Simulation summary

compound, symmetry, system, theory, remark, result, observed
Zn4GeSiO8, I-4, -, r²SCAN, doubtful, hole effective mass (harmonic mean over directions) 2.821 mₑ, -
Pt3TeSe5, P3m1, "ε_biax = +4.5% in the (0001) plane, all other strains zero", PBE+D3(BJ), "doubtful: the average over energy may be far from the value at the Fermi level itself, and can even change the other way", density of states N(E) averaged over approximately EF ± 0.2 eV 0.306 states/eV per atom, -
PdAu2In3, Cmmm, "(100) biaxial strain, ε = -1%", r²SCAN, -, lattice constant a 9.611 angstrom; b lattice parameter 14.34 angstrom; lattice parameter c 3.752 angstrom; crystal density 10.85 g cm⁻³; nearest-neighbor distance averaged over all atoms 2.755 angstrom; d_min(In–first shell) 2.694 angstrom, -
cubic SrTiO3, Pm-3m, +1% axial strain in the [111] direction, GW (G0W0 from PBE), -, calculated minimum direct band gap 3.693 eV, "unstrained SrTiO3 (cubic perovskite, Pm-3m): smallest direct gap = 3.77 eV (single crystal, 300 K, spectroscopic ellipsometry)"
Al3P2As, P3m1, "+1.5% uniaxial strain along [0001], other dimensions held", GFN1-xTB (tight binding), -, strain energy per atom 1.932 meV/atom; uniaxial stress σ (positive in tension) 1.885 GPa, -
VO2, P2_1/c, keeping the HfO2 lattice, GGA-PBE, -, nearest-neighbor distance averaged over all atoms 1.812 angstrom; avg. NN distance at the V site (7 neighbors) 2.221 angstrom, -
Au3La, P4/mmm, -, GGA-PBEsol, -, B0 106 GPa, -
CoNiSi4, I4_1/amd, -1.6% axial strain in the [110] direction, GGA-PBE, -, lattice constant a 5.345 angstrom; lattice parameter c 10.84 angstrom; crystal density 4.936 g cm⁻³; nearest-neighbor distance averaged over all atoms 2.313 angstrom; d_min(Si–first shell) 2.309 angstrom; first-shell Si bond distance (max.) 2.341 angstrom, -
zinc blende InSb, F-43m, "(111) biaxial strain, ε = +1%", GGA-PBEsol, -, V/N 35.0 A^3/atom, unstrained InSb (F-43m): volume = 34.12 Å³/atom (diffraction)
SnHfO3, R-3, "(0001) biaxial strain, ε = -4.5%", rev-vdW-DF2, -, hole effective mass (harmonic mean over directions) 0.501 mₑ; strain energy per atom 47.22 meV/atom; average of the two in-plane principal stresses (tension taken as positive) -9.925 GPa, -
Cs2HgS2, Pbam, -, GGA-PBEsol, -, V/N 36.2 A^3/atom, -
NaS, Fm-3m, -, GGA-PBE, -, density of states N(E) averaged over approximately EF ± 0.2 eV 1.823 states/eV per atom; mean magnitude of the group velocity on the Fermi surface 2.074 10⁵ m/s, -
Sr2OSe, R-3m, keeping the Sr2OTe lattice, PBE+D3(BJ), -, hole effective mass (harmonic mean over directions) 0.527 mₑ, -
Ni3PtSi4, Pm, "+4.5% shear, axes [100] and [010]", PET-MAD-S 1.6 (machine-learned potential), -, strain energy per atom 8.357 meV/atom; σ_shear 4.669 GPa, -
α-GeTe, -, "(0001) biaxial strain, ε = +0.8%", GGA-PBEsol, -, lowest zone-centre optic mode frequency (negative when imaginary) 68.00 cm⁻¹, -
TaNbP2, C2, -, GGA-PBE, -, lattice constant a 4.728 angstrom; b lattice parameter 11.41 angstrom; lattice parameter c 7.470 angstrom; crystal density 8.746 g cm⁻³; nearest-neighbor distance averaged over all atoms 2.537 angstrom; angle β between the conventional lattice vectors a and c 108.3 degrees, -
In2Ga3N2As3, Imm2, -1% uniaxial strain along [100], GGA-PBE, -, strain energy per atom 0.742 meV/atom; uniaxial stress σ (positive in tension) -1.148 GPa, -
MnAlF5, Cmcm, FM spin arrangement, mBJ, -, calculated band-gap energy 5.60 eV, -
W3TiSe5Te3, Pm, -, LDA, -, density of states N(E) averaged over approximately EF ± 0.4 eV 0.388 states/eV per atom, -
Nb2O3Se, P3m1, "(0001) biaxial strain, ε = +3%", r²SCAN, -, density of states N(E) averaged over approximately EF ± 0.2 eV 0.972 states/eV per atom, -
ordered Ta0.5Nb0.5Ni3, P4/mmm, -, PET-OMat-S (machine-learned potential), -, VRH shear modulus G 53.93 GPa; Hill Young's modulus EH 149.0 GPa; C11 266.9 GPa; C12 180.4 GPa; C13 180.4 GPa; C33 265.4 GPa, -
Pb3Ge5, C222, -, GGA-PBEsol, -, formation energy per atom 0.19 eV/atom, -
Pd3Co3GeSi2, P-6, NM calculation, GGA-PBEsol, doubtful: it includes the strain energy of another functional's geometry, energy difference ΔE relative to the calculation started from ferromagnetic (FM) order 11.13 meV per Co atom, -
ZrSnTe4, -, two-dimensional structure, r²SCAN, -, density of states N(E) averaged over approximately EF ± 0.2 eV 0.293 states/eV per atom, -
MoSnPt2S8, C2/m, -, GGA-PBE, -, density of states N(E) averaged over approximately EF ± 0.4 eV 0.324 states/eV per atom; electron spin polarization in an energy window around EF 47.79 %; maximum spin magnetic moment on a single atom 1.466 Bohr magnetons, -
SrMnSi2, I4/mmm, at 4 GPa, SCAN, -, electron spin polarization in an energy window around EF -20.82 %; maximum spin magnetic moment on a single atom 2.602 Bohr magnetons, -
SrCu2Sb2, P-3m1, -, r²SCAN, -, formation energy per atom -0.37 eV/atom, -
ZnSnO3, R32, -3.6% biaxial strain in the (0001) plane, LDA, -, average electron effective mass 0.17 mₑ, -
Mg6O5S, P2/m, -, LDA, doubtful, hole effective mass (harmonic mean over directions) 0.547 mₑ, -
TiMo3Se3Te5, P3m1, -, SCAN, -, calculated band-gap energy 0.00 eV, -
Ni5Zn4Ga, P4/m, -2.4% uniaxial strain along [001], r²SCAN, -, density of states N(E) averaged over approximately EF ± 0.2 eV 0.425 states/eV per atom; strain energy per atom 2.256 meV/atom; uniaxial stress σ (positive in tension) -3.106 GPa, -
mullite-type Bi2Al4O9, -, "(001) biaxial strain, ε = -2%", GGA-PBE, -, V/N 12.1 A^3/atom, "unstrained Bi2Al4O9 (Pbam): volume = 11.91 Å³/atom (300 K, diffraction)"